| crystal | space group | case | theory | remark | volume [Å³/atom] | observed |
|---|---|---|---|---|---|---|
| tungsten hexachloride (WCl6) | No. 148 | - | LDA | - | 22.3 | volume 25.50 Å³/atom (diffraction) |
| KLu2NbO6 | No. 146 | - | r2SCAN | - | 14.0 | - |
| Fr2ZnF5 | No. 123 | +2% uniaxial deformation along [110] | HSE06 | - | 23.4 | - |
| Ti4PtLi | No. 123 | (110)-plane biaxial strain: -2.4% | r2SCAN+SOC | - | 16.2 | - |
| InScCu4 | No. 216 | - | MACE-MPA-0 (machine-learned potential) | - | 14.9 | - |
| Y3CuZrS7 | No. 186 | - | PBEsol | - | 20.6 | - |
| BiCuO4 | No. 65 | - | HISS | doubtful: it relaxed to a cell whose proportions differ from the given one's by over 8% | 11.1 | - |
| LaSr4 | R-3m | - | r2SCAN+SOC | - | 50.4 | - |
| MgInAlO4 | No. 160 | - | vdW-DF-cx | - | 11.5 | - |
| In5As2Sb3 | Imm2 | -3% biaxial strain in the (001) plane | LDA | - | 30.5 | - |
| In4NAs3 | No. 156 | under 6 GPa | HISS | - | 22.8 | - |
| rock-salt TiN | Fm-3m | -1% biaxial strain in the (111) plane | HSE06 | - | 9.2 | unstrained TiN (Fm-3m): volume 9.49 Å³/atom (diffraction) |
| ordered CuInS0.5TeSe0.5 | No. 1 | - | r2SCAN | - | 26.3 | - |
| SnSTe | I212121 | -1% uniaxial strain along [100] | r2SCAN | - | 35.1 | - |
| Ca2Li3Ga | Cm | - | BEEF-vdW | - | 25.0 | - |
| Sc4PdPt3Zn2 | No. 8 | - | HISS | - | 18.1 | - |